tin germanide SnGe₄ [I4̄m2, tetragonal]; DFT (PBE); density of states N(E) averaged over approximately EF ± 0.2 eV 0.065 states/eV per atom
cobalt palladium boride Co₃PdB₂ [Fmm2, orthorhombic], uniaxial strain ε = +3% along [001]; RPBE; magnetic moment per atom 0.6 μB/atom
rock-salt LaSb [Fm3̄m, cubic], +1% biaxial strain parallel to (001); rSCAN; calculated bandgap 0.0 eV; vs experiment: unstrained LaSb (NaCl type, Fm-3m): band gap 0 eV (a metal, no gap)
rock-salt NbC [Fm3̄m, cubic], +0.8% biaxial strain parallel to (001); DFT (PBEsol); min. optical phonon freq. at Γ (imag. as negative) 516.2 cm^-1
ScBN2 [P-6m2]; rVV10; mass per unit volume 3.061 g/cc; average nearest-neighbor distance 1.866 Å; a 3.232 Å; c 5.023 Å; ⟨d⟩ from the Sc site to its 3 NNs 1.866 Å
barium calcium tungsten oxide Ba₂CaWO₆ [I4/m, tetragonal]; PET-OMAD-S+D3(BJ) (machine-learned potential); volume per atom 14 A^3/atom; vs experiment: volume 14.76 Å³/atom (diffraction)
hafnium titanium oxide HfTiO₄ [P2₁2₁2, orthorhombic], -3% biaxial strain parallel to (001); DFT (PBE); calculated smallest direct gap 2.703 eV
zinc-blende HfC; DFT (PBEsol); B0 164 GPa; vs experiment: HfC (Fm-3m): bulk modulus 241 GPa (298 K)
Tl₂IBr [P4/mmm, tetragonal]; r²SCAN+rVV10; hole eff. mass (directional harmonic avg.) 0.305 m_e
Hf₃Ru₃As₂P [P6̄, hexagonal], +1.5% biaxial strain parallel to (112̄0); DFT (PBEsol); volume per atom 16 A^3/atom
Ga5AlP6 [P3m1], +1% uniaxial strain along [1-100], other dimensions held; DFT (PBE); calculated bandgap 1.3 eV
GaAlAsSb [R3m, rhombohedral], uniaxial strain ε = -2% along [0001]; DFT-LDA; volume per atom 25 A^3/atom
NaMn₃O₂F₆ [P2₁/c, monoclinic]; r2SCAN meta-GGA; maximum local spin moment 3.940 μB
Al₅P₄As [I4̄, tetragonal], uniaxial strain ε = +1.2% along [001]; PET-MAD-S 1.6 (machine-learned potential); volume per atom 21 A^3/atom
BaMn₂As₂O₈ [R3̄, rhombohedral]; PBE+U; volume per atom 14 A^3/atom
In₇Bi intermetallic [P6̄m2, hexagonal]; PBE+D3; density of states N(E) averaged over approximately EF ± 0.2 eV 0.515 states/eV per atom
tantalum titanium carbide Ta₃TiC₄ [C2/m, monoclinic]; LAK; calculated bandgap 0.0 eV
ScGe₂SbS₅, two-dimensional (2D) nanosheet; DFT (PBEsol) (remark: doubtful); EA 5.6 eV
NiAu₇ intermetallic [Fm3̄m, cubic]; DFT-LDA (remark: doubtful: it includes the strain energy of another functional's geometry); ΔHf 0.1 eV per atom
L12 TiPt₃, (001) plane strained biaxially by +2.4%, remaining dimensions unchanged; r2SCAN meta-GGA; density of states N(E) averaged over approximately EF ± 0.2 eV 0.372 states/eV per atom; mean carrier speed at the Fermi energy 2.740 10⁵ m/s; ΔE vs. the undeformed cell 28.37 meV per atom; avg. in-plane stress (+ = tension) 12.01 GPa
Ge₄SSeTe₂ [Pm, monoclinic], shear strain of +3.38% between the [100] and [010] directions; DFT-LDA (remark: doubtful: the gap is so narrow that the bands may be inverted); hole eff. mass (directional harmonic avg.) 0.189 m_e
Hf₂TiS₃Se₃ [Cm, monoclinic], +1.5% biaxial strain parallel to (001); r²SCAN+D3(BJ); volume per atom 23 A^3/atom
rock-salt InN [Fm3̄m, cubic]; DFT-LDA; volume per atom 12 A^3/atom; vs experiment: InN (P63mc): volume 15.39 Å³/atom (diffraction)
33R-SiC, uniaxial strain ε = +0.8% along [0001]; DFT (PBEsol); calculated bandgap 1.8 eV; vs experiment: unstrained SiC (33R, R3m): band gap 3.0 eV (4.2 K)